Calculated properties

With r2SCAN+D3(BJ), we obtain for S in P3221 (+1.5% biaxial strain in the (0001) plane) (remark: without LO-TO splitting) an ω<sub>max</sub>(Γ) of 508 cm-1. In experiments on unstrained S (Fddd), the highest zone-centre phonon is 477 cm⁻¹ (the highest of the modes with A_g symmetry, below 20 K, by vibrational spectroscopy).

Calculations on Zr4O7S in Pmm2 with MACE-MPA-0 (machine-learned potential) (remark: without LO-TO splitting) yield an ω<sub>max</sub>(Γ) of 613 cm-1.

With DFT-r2SCAN, we obtain for a sheet of ordered W<sub>0.5</sub>Mo<sub>0.5</sub>Te<sub>2</sub> (+0.8% biaxial strain in its plane) (remark: without LO-TO splitting) an ω<sub>max</sub>(Γ) of 282 cm-1.

Calculations on ScBAlN3 in P3m1 with DFT-PBEsol (remark: without LO-TO splitting) yield an ω<sub>max</sub>(Γ) of 1037 cm-1.

With SevenNet-l3i5 (machine-learned potential), we obtain for Pd<sub>3</sub>Ag<sub>3</sub>Sn<sub>2</sub> in Pmm2 (remark: without LO-TO splitting) an ω<sub>max</sub>(Γ) of 165 cm-1.

Calculations on NaCl-type hafnium monoxide with MACE-MPA-0 (machine-learned potential) (remark: without LO-TO splitting) yield an ω<sub>max</sub>(Γ) of 332 cm-1.

Calculations on MgGeZnO<sub>3</sub> in P3m1 with SevenNet-0 (machine-learned potential) (remark: without LO-TO splitting) yield an ω<sub>max</sub>(Γ) of 559 cm-1.

Calculations on Hf3S4Se2 in P-3m1 (+2% biaxial strain in the (0001) plane) with rev-vdW-DF2 (remark: without LO-TO splitting) yield an ω<sub>max</sub>(Γ) of 312 cm-1.

With DFT-PBE, we obtain for fluorite-type LuH2 in Fm-3m (remark: without LO-TO splitting) an ω<sub>max</sub>(Γ) of 1178 cm-1. Experiment gives it a highest zone-centre phonon of 1200 cm⁻¹ (powder, Raman spectroscopy).

Calculations on PbTaGe<sub>2</sub> in Pmm2 with DFT-PBEsol (remark: without LO-TO splitting) yield an ω<sub>max</sub>(Γ) of 255 cm-1.

With DFT-r2SCAN, we obtain for HfTaGe<sub>2</sub> in P4/mmm (remark: without LO-TO splitting) an ω<sub>max</sub>(Γ) of 256 cm-1.

Calculations on B2 nickel monoaluminide with PET-OMat-S (machine-learned potential) (remark: without LO-TO splitting) yield an ω<sub>max</sub>(Γ) of 293 cm-1.

Calculations on SnCuO<sub>2</sub> in P4/nmm with DFT (LDA) (remark: without LO-TO splitting) yield an ω<sub>max</sub>(Γ) of 581 cm-1.

With DFT-r2SCAN, we obtain for AcH2 in Fm-3m (-0.75% uniaxial strain along [111]) (remark: without LO-TO splitting) an ω<sub>max</sub>(Γ) of 950 cm-1.

Calculations on Hg3S2Se in P3m1 with PW91 (remark: without LO-TO splitting) yield an ω<sub>max</sub>(Γ) of 254 cm-1.

With PBE+D3(BJ), we obtain for CdSnPBi in R3m (on the lattice of CdSnPSb) (remark: doubtful: differences from other cells or methods may come from unequal k-meshes, smearings or other settings; without LO-TO splitting) an ω<sub>max</sub>(Γ) of 299 cm-1.

With SevenNet-l3i5 (machine-learned potential), we obtain for Mg<sub>2</sub>CuO<sub>3</sub> in Immm (remark: without LO-TO splitting) an ω<sub>max</sub>(Γ) of 467 cm-1.

Calculations on Na<sub>2</sub>MgSn in P6<sub>3</sub>/mmc (+1.5% biaxial strain in the (0001) plane) with PET-OMat-S (machine-learned potential) (remark: without LO-TO splitting) yield an ω<sub>max</sub>(Γ) of 214 cm-1.

With MACE-MPA-0 (machine-learned potential), we obtain for KBi4O6I in P6/mmm (remark: without LO-TO splitting) an ω<sub>max</sub>(Γ) of 583 cm-1.

Calculations on hafnium disilicide in Fddd with DFT-PBE (remark: without LO-TO splitting) yield an ω<sub>max</sub>(Γ) of 369 cm-1.

With DFT-PBEsol, we obtain for spinel zirconium(IV) nitride (remark: without LO-TO splitting) an ω<sub>max</sub>(Γ) of 776 cm-1.

Calculations on thallium(I) hexafluorosilicate in Fm-3m with DFT-PBEsol (remark: without LO-TO splitting) yield an ω<sub>max</sub>(Γ) of 697 cm-1. In experiments on it, the highest zone-centre phonon is 690 cm⁻¹ (powder, ATR infrared spectroscopy).

With PET-MAD-S 1.6 (machine-learned potential), we obtain for WRuN2 in P63/mmc (remark: without LO-TO splitting) an ω<sub>max</sub>(Γ) of 580 cm-1.

Calculations on Ba<sub>2</sub>ZrPbO<sub>6</sub> in P4/mmm with SevenNet-l3i5 (machine-learned potential) (remark: without LO-TO splitting) yield an ω<sub>max</sub>(Γ) of 641 cm-1.

With PBE+D3(BJ), we obtain for selenium disulfide in C2 (+1% biaxial strain in the (010) plane) (remark: without LO-TO splitting) an ω<sub>max</sub>(Γ) of 432 cm-1.

Calculations on zinc-blende tin carbide with DFT-PBE (remark: without LO-TO splitting) yield an ω<sub>max</sub>(Γ) of 539 cm-1.

Calculations on YGa<sub>2</sub> in P6/mmm (+3% uniaxial strain along [0001]) with DFT-PBEsol (remark: without LO-TO splitting) yield an ω<sub>max</sub>(Γ) of 278 cm-1.

With DFT-PBE, we obtain for ZnCo<sub>2</sub>Ge in Fm-3m (remark: without LO-TO splitting) an ω<sub>max</sub>(Γ) of 236 cm-1.

Calculations on HfSSe in C2/m (+1.5% shear strain between [010] and [001]) with PET-OMAD-S+D3(BJ) (machine-learned potential) (remark: without LO-TO splitting) yield an ω<sub>max</sub>(Γ) of 307 cm-1.

Calculations on SnMoS3Se in P3m1 with rVV10 (remark: without LO-TO splitting) yield an ω<sub>max</sub>(Γ) of 333 cm-1.

With PET-OMat-S+D3(BJ) (machine-learned potential), we obtain for Zn<sub>2</sub>GeP<sub>2</sub>Br<sub>2</sub> in C2 (remark: without LO-TO splitting) an ω<sub>max</sub>(Γ) of 403 cm-1.

Calculations on cubic mercuric telluride in F-43m (on the lattice of CdTe) with DFT (LDA) (remark: without LO-TO splitting) yield an ω<sub>max</sub>(Γ) of 125 cm-1. Experimentally, HgTe (zinc blende, F-43m) has a highest zone-centre phonon of 116 cm⁻¹ (film, 1.5 K, resonant Raman scattering).